Calculated properties

When ZnScInSe4 [R3m] is calculated with r2SCAN+rVV10, the atomic volume is 25.5 A^3/atom. When CsMgAlF6 [Imma] is calculated with G0W0 with the Bethe-Salpeter equation (from r2SCAN) (remark: estimated for the indirect exciton, with the direct one at 10.79 eV), the theoretical optical band gap (G0W0-BSE) is 10.61 eV. When La2Ge2VN5 [#36] is calculated with r2SCAN, the atomic volume is 17.0 A^3/atom. When the (201) surface of C5H5N3S3 [C2/c] is calculated with r2SCAN+rVV10 (remark: perhaps lowered by a distortion), the surface energy is 0.22 J/m². We ran r2SCAN+U on Ni2TiSiO6 [#2] and found that its atomic volume is 10.2 A^3/atom. When Zn3ScN3 [#194] is calculated with r2SCAN, the density is 5.91 g/cm^3 and the energy above the lowest-energy combination of other phases is -6 meV atom⁻¹. We ran r2SCAN+U on Fe9O10 [#2] and found that its density is 5.55 g/cm^3 and its energy above the lowest-energy combination of other phases is 42 meV atom⁻¹. We ran r2SCAN on the (001) surface of MgB6H5 [Imma] and found that its surface energy is 0.28 J/m². When CaCd7Al4As4S8 [R3m] is calculated with r2SCAN+rVV10, the E_coh per atom is 3.47 eV/atom. We ran r2SCAN+rVV10 on PtHfTeSe6 [#1] and found that its atomic volume is 26.6 A^3/atom. When KV3O8 [#11] is calculated with r2SCAN+rVV10, the incompressibility is 52 GPa. When Bi2SiO5 (monoclinic ferroelectric, Cc) is measured, the bulk modulus is 69 GPa (300 K, high-pressure synchrotron powder XRD). We ran r2SCAN on orthorhombic Bi2SiO5 [#36] and found that its incompressibility is 75 GPa. When Co4Rh5Pt [Amm2] is calculated with r2SCAN, the incompressibility is 229 GPa. When MoSe3 [#3] is calculated with r2SCAN+rVV10, the formation enthalpy is -0.54 eV/atom. We ran r2SCAN on Mn4PdPt3 [#139] and found that its site magnetic moment (max.) is 4.06 μB, its μ_0M is 0.00 T, its unsigned degree of spin polarisation at E_F is 0.00 % and its ferromagnetic stabilization energy relative to the lowest competing magnetic order is -182 meV per magnetic atom. When SrBeI4 [#88] is calculated with HSE06, the theoretical E_gap is 4.14 eV. We ran PET-MAD, harmonic, on a structure that the potential relaxed and DFT didn't on TiVO4(NO3) [#59] and found that its minimum optical mode frequency at Γ from a machine-learning force field (MLFF, imaginary modes negative) is 47 cm⁻¹, its ML-potential frequency of the top Gamma-point phonon excluding the LO shift is 1564 cm⁻¹, its minimum phonon frequency over cell-doubling q-points with a machine-learned interatomic potential (negative values denote imaginary frequencies) is 19 cm⁻¹ and its maximum phonon frequency (machine-learning potential) is 1611 cm⁻¹. We ran r2SCAN on Lu2ZnO4 [#62] and found that its formation enthalpy is -3.18 eV/atom. When CuFeIn2O5 [#187] is calculated with r2SCAN+U, the theoretical minimum direct band gap is 1.25 eV. When SiAs2Se7 [P-1] is calculated with r2SCAN+rVV10, the density is 4.29 g/cm^3, the energy above the lowest-energy combination of other phases is 25 meV atom⁻¹ and the E_coh per atom is 3.18 eV/atom. When Ti5Mn8 [#8] is calculated with r2SCAN, the formation enthalpy is -0.08 eV/atom. When CuFe5N4 [#115] is calculated with r2SCAN, the atomic volume is 11.1 A^3/atom. We ran r2SCAN on Fe5Co3Ni2 [R-3m] and found that its incompressibility is 191 GPa. When HoTi2Al [P-1] is calculated with r2SCAN, the density is 6.01 g/cm^3, the energy above the lowest-energy combination of other phases is 58 meV atom⁻¹ and the total DOS at the Fermi energy is 0.60 per eV per atom.